PtPd2Ni4 in R3m, #160 | r²SCAN | cell length a 2.667 Å | unit-cell edge length c 43.92 Å | D_calc 11.84 g/cm^3 | nearest-neighbor distance averaged over all atoms 2.563 Å | shortest interatomic contact 2.434 Å
RbUO3 in Pm-3m, #221 | r²SCAN | magnetization M 0.2 μ_B/atom
AlSb in P63/mmc, #194 | GGA-PBEsol | cell volume per atom 23 Å^3/atom; vs experimental value: AlSb (F-43m): volume = 28.86 Å³/atom (diffraction)
scheelite-type BaMoO4 in I41/a | DSH | calculated maximum gap around the Fermi energy 7.578 eV | calculated E_gap (HOMO-LUMO) 7.578 eV; vs experimental value: optical gap = 4.3 eV (scheelite, powder, solid-state synthesis at 900 C, crystallite size 154 nm, UV-Vis absorption)